At the PET-OMAD-S (machine-learned potential) level, HgAg₃ [Pm3̄m] shows a volume per atom of 17.5 A^3/atom. Measurements on SnCu3 (Cmcm) at ambient pressure find a volume of 14.28 Å³/atom (293 K, diffraction). According to DFT (PBEsol), γ-SnCu₃ [Fm3̄m] (under an applied pressure of 16 GPa) has a volume per atom of 12.6 A^3/atom. At the r2SCAN meta-GGA level, Pd₅Pt₄ [I4/mmm] shows a volume per atom of 15.3 A^3/atom. At the PET-OMat-S (machine-learned potential) level, AlZn₃ScO₆ [R3m] (under an applied pressure of 1.5 GPa) shows a volume per atom of 11.5 A^3/atom. According to DFT (PBEsol), In₂AlMnBa [P4/mmm] has a volume per atom of 24.2 A^3/atom. According to r2SCAN meta-GGA, Al₅N₂Sb₃ [Cm] has a volume per atom of 20.0 A^3/atom. According to DFT (PBEsol), Mg₃Cd₄S₂Se₅ [R3m] (+1.2% (112̄0) biaxial strain) has a volume per atom of 21.0 A^3/atom. According to r2SCAN+rVV10, AlCr₂YO₆ [R3] (R3 ordered phase, 50% dissimilar pairs) (remark: not the ground state) has a volume per atom of 10.2 A^3/atom. As measured, Mg2GeO4 (Fd-3m) at ambient pressure has a volume of 10.01 Å³/atom (diffraction). At the MACE-MPA-0+D3(BJ) (machine-learned potential) level, Mg2GeO4 [Fd-3m] (at 10 GPa) shows a volume per atom of 9.7 A^3/atom. At the r2SCAN meta-GGA level, TlMgO₆Br [P312] shows a volume per atom of 11.5 A^3/atom. According to DFT (PBEsol), AlGa₂N₃ [C222] has a volume per atom of 11.1 A^3/atom. According to DFT (PBEsol), Ge₄SSeTe₂ [C2/m] has a volume per atom of 22.9 A^3/atom.